DFT results

DFT-PBEsol predicts that SrH$_{2}$GeO$_{2}$BrCl [Cm, no. 8] (remark: without LO-TO splitting) has an ω$_{max}$(Γ) of 3531 1/cm.
DFT-PBEsol predicts that PtF$_{3}$ (platinum trifluoride) [R$\bar{3}$c, no. 167] (remark: without LO-TO splitting) has an ω$_{max}$(Γ) of 513 1/cm.
HSEsol predicts that Sr2ScRuO6 [Fm-3m, No. 225] (remark: not the ground state; without LO-TO splitting) has an ω$_{max}$(Γ) of 873 1/cm.
DFT-PBEsol gives BaCoCuP$_{2}$ [I$\bar{4}$m2, no. 119] (remark: without LO-TO splitting) an ω$_{max}$(Γ) of 347 1/cm.
DFT (r2SCAN) gives CSi$_{3}$ [P3m1, no. 156] (remark: without LO-TO splitting) an ω$_{max}$(Γ) of 765 1/cm.
MACE-MPA-0 (machine-learned potential) gives MgZr$_{2}$Rh [P4mm, no. 99] (remark: without LO-TO splitting) an ω$_{max}$(Γ) of 235 1/cm.
DFT-PBEsol gives KScS$_{2}$ [P$\bar{3}$m1, no. 164] (remark: without LO-TO splitting) an ω$_{max}$(Γ) of 339 1/cm.
vdW-DF-cx predicts that Ba4SbTe2Br [I4/mmm] (remark: without LO-TO splitting) has an ω$_{max}$(Γ) of 120 1/cm.
DFT-PBEsol predicts that Fe5Co [Cmmm] (on the lattice of Fe5Ir) (remark: without LO-TO splitting) has an ω$_{max}$(Γ) of 285 1/cm.
DFT-PBEsol predicts that Pd$_{5}$Ge [R32, no. 155] (on the lattice of Pd5Sn) (remark: without LO-TO splitting) has an ω$_{max}$(Γ) of 201 1/cm.
DFT (r2SCAN) predicts that TaRhNi$_{2}$ [P4/mmm, no. 123] (remark: without LO-TO splitting) has an ω$_{max}$(Γ) of 256 1/cm.
hybrid DFT (HSE06) gives PdGaO2 [R-3m] (remark: without LO-TO splitting) an ω$_{max}$(Γ) of 744 1/cm.
PET-OMAD-S (machine-learned potential) predicts that LaY2NC2 [P-3m1] (remark: without LO-TO splitting) has an ω$_{max}$(Γ) of 569 1/cm.
HISS gives cubic BaFeO3 [Pm-3m] (+2.4% biaxial strain in the (111) plane) (remark: without LO-TO splitting) an ω$_{max}$(Γ) of 446 1/cm.
SevenNet-l3i5 (machine-learned potential) gives YAuAl$_{2}$ [Cmcm, no. 63] (remark: without LO-TO splitting) an ω$_{max}$(Γ) of 306 1/cm.
DFT (r2SCAN) gives NaBaAlH$_{6}$ [F$\bar{4}$3m, no. 216] (remark: without LO-TO splitting) an ω$_{max}$(Γ) of 1546 1/cm.
HISS gives Cd2AsBr [I-42d, No. 122] (remark: without LO-TO splitting) an ω$_{max}$(Γ) of 254 1/cm.
DFT-PBEsol gives scheelite-type lead molybdenum oxide (remark: without LO-TO splitting) an ω$_{max}$(Γ) of 867 1/cm. In experiments on it, the highest zone-centre phonon is 876 cm⁻¹ (tetragonal wulfenite, powder, Raman spectroscopy).
hybrid DFT (HSE06) predicts that Ni$_{4}$Zn$_{3}$Al [I4/mmm, no. 139] (at 2.5 GPa) (remark: without LO-TO splitting) has an ω$_{max}$(Γ) of 333 1/cm.
HSE06+D3(BJ) predicts that orthorhombic VWS4 [Amm2] (lattice parameters set to NbWS4 values) (remark: doubtful; without LO-TO splitting) has an ω$_{max}$(Γ) of 469 1/cm.
PET-OMAD-S (machine-learned potential) gives MgHg$_{4}$SeTe$_{4}$ [Imm2, no. 44] (remark: without LO-TO splitting) an ω$_{max}$(Γ) of 262 1/cm.
DFT-PBEsol gives FrAu$_{2}$CuSe$_{2}$ [C2/m, no. 12] (-1% uniaxial strain along [010]) (remark: without LO-TO splitting) an ω$_{max}$(Γ) of 305 1/cm.
PET-OMAD-S (machine-learned potential) predicts that beta-silyl rubidium (remark: without LO-TO splitting) has an ω$_{max}$(Γ) of 1855 1/cm.
DFT-PBEsol predicts that AgPbF$_{6}$ [P$\bar{1}$, no. 2] (remark: without LO-TO splitting) has an ω$_{max}$(Γ) of 498 1/cm.
MACE-MPA-0 (machine-learned potential) gives Ni$_{2}$Cl$_{5}$F$_{3}$ [Cm, no. 8] (on the lattice of Pd2Cl5F3) (remark: without LO-TO splitting) an ω$_{max}$(Γ) of 545 1/cm.
rVV10 predicts that Hf$_{2}$SnSSe$_{5}$ [P3m1, no. 156] (+2.4% uniaxial strain along [11-20]) (remark: without LO-TO splitting) has an ω$_{max}$(Γ) of 275 1/cm.
DFT (LDA) gives Ga$_{4}$AlP$_{4}$As [I$\bar{4}$m2, no. 119] (remark: without LO-TO splitting) an ω$_{max}$(Γ) of 456 1/cm.
hybrid DFT (HSE06) gives ZrCu$_{2}$Hg [Fm$\bar{3}$m, no. 225] (on the lattice of ZrCu2Zn) (remark: without LO-TO splitting) an ω$_{max}$(Γ) of 232 1/cm.
DFT (r2SCAN) predicts that PtAu5 [C2/m] (at 8 GPa) (remark: without LO-TO splitting) has an ω$_{max}$(Γ) of 174 1/cm.
DFT (LDA) predicts that Ag$_{2}$ZnPbTe$_{4}$ [I$\bar{4}$2m, no. 121] (remark: without LO-TO splitting) has an ω$_{max}$(Γ) of 189 1/cm.
DFT-PBEsol gives CaPdAl6 [P4/mmm] (-0.8% biaxial strain in the (001) plane) (remark: without LO-TO splitting) an ω$_{max}$(Γ) of 401 1/cm.
vdW-DF-cx gives 1T-niobium(IV) selenide [P$\bar{3}$m1, no. 164] (+1.5% uniaxial strain along [1-100]) (remark: without LO-TO splitting) an ω$_{max}$(Γ) of 302 1/cm.